Simulation summary

Formula & Space group & Case & experimental value & Method & Remark & Computed smallest valence-to-conduction band gap at the same k-point [eV] \\
\hline
cuprite (Cu2O) & - & - & band gap 2.17 eV (cuprite) & GW (G0W0 from PBEsol) & - & 1.312 \\
Pb2SnHfO6 & R3m & - & - & DFT-PBE & - & 3.047 \\
wurtzite GaP & P63mc & -1.5% biaxial strain in the (0001) plane, other dimensions held & GaP (wurtzite, P63mc): band gap 2.13 eV (nanostructure, 4 K) & DFT-PBE & - & 1.501 \\
ordered GeS0.25Se0.75 & Pm & -3% biaxial strain in the (001) plane & - & TASK & - & 1.030 \\
ordered SnHf0.5Ti0.5O3 & Fm-3m & - & - & SCAN & - & 2.157 \\
Au2BiScO4 & P-3m1 & -1.5% biaxial strain in the (0001) plane & - & DFT-PBEsol & - & 1.505 \\
ordered W0.25Mo0.75Te2 & P-6m2 & -3% uniaxial strain along [11-20], other dimensions held & - & HSE06@PBE & - & 1.490 \\
In3SbAs2 & P3m1 & - & - & PBE0 & doubtful: differences from other cells or methods may come from unequal k-meshes, smearings or other settings & 0.640 \\
InTe & P63/mmc & -2.4% biaxial strain in the (0001) plane & InTe (P63/mmc): band gap 1.8 eV (film, 2 layers, scanning tunnelling spectroscopy) & HSE06@PBE & - & 1.322 \\
h-BN & P63/mmc & -0.5% biaxial strain in the (0001) plane & BN (hexagonal (layered), P63/mmc): smallest direct gap 6.42 eV (film, 300 K, photocurrent excitation spectroscopy) & GW (G0W0 from PBE) & - & 4.980 \\
CsCl-type RbI & - & - & RbI (rocksalt, Fm-3m): band gap 6.1 eV & HSE06@PBE & - & 4.466 \\
Cd3TeS2 & Cmc21 & +2.4% uniaxial strain along [100] & - & HSE06@PBE & - & 1.701 \\
Al2PAs & P-4m2 & +1.8% shear strain between [100] and [001] & - & PBE0 & - & 2.817 \\
cubic SrTiO3 & Pm-3m & - & smallest direct gap 3.77 eV (cubic perovskite, single crystal, 300 K, spectroscopic ellipsometry) & WC & - & 2.198 \\
NaLiTa2O6 & R3 & - & - & DFT-PBE & - & 3.399 \\
Ga3Al4P2As5 & Cm & -1% biaxial strain in the (010) plane & - & HSE06@PBE & - & 2.322 \\
CdZn2S3 & P3m1 & -0.8% biaxial strain in the (0001) plane & - & mBJ & - & 2.923 \\
ordered Hf0.5Zr0.5O2 & Cmmm & - & - & PBE0@PBE & - & 6.473 \\
HfGeO4 & P2/c & on the lattice of HfTiO4 & - & DFT-PBE & - & 3.268 \\
ordered In0.25Ga0.75N & P3m1 & - & In0.25Ga0.75N (alloy, P63mc): band gap 2.55 eV (film, 105 nm, 295 K, optical transmission) & HSE06@PBE & - & 1.852 \\
spinel MgGa2O4 & Fd-3m & +2% biaxial strain in the (001) plane, other dimensions held & - & HSE06@PBE & - & 4.332 \\
LiBeP & P4/nmm & - & - & HSE06@PBE & - & 2.291 \\
MgZnSi2N4 & P21 & +1.6% uniaxial strain along [100], other dimensions held & - & DFT-PBEsol & - & 3.851 \\
ordered CuIn0.5Ga0.5O2 & P-3m1 & +2.4% biaxial strain in the (0001) plane & - & PBE+D4 & - & 0.874 \\
ScYTa2O8 & C2 & - & - & HSE03 & - & 5.319 \\
YIn3O6 & R3 & on the lattice of BiIn3O6 & - & HSE06@PBE & - & 3.308 \\
HfS2 & - & two-dimensional crystal, +0.75% uniaxial strain in its plane, at right angles to a shortest lattice vector & - & hybrid DFT (HSE06) & - & 2.924 \\
SrZrO3 & Cmcm & - & - & hybrid DFT (HSE06) & - & 5.165 \\
Ge4N4OS & Cm & -2% biaxial strain in the (001) plane & - & DFT (LDA) & - & 2.913 \\
SnSi3O8 & P2/m & - & - & r²SCAN0 & - & 5.906 \\
InAl2As3 & P3m1 & - & - & DFT-PBEsol & - & 0.581 \\
TaVO5 & P21/m & at 10 GPa & - & r²SCANh & - & 2.941 \\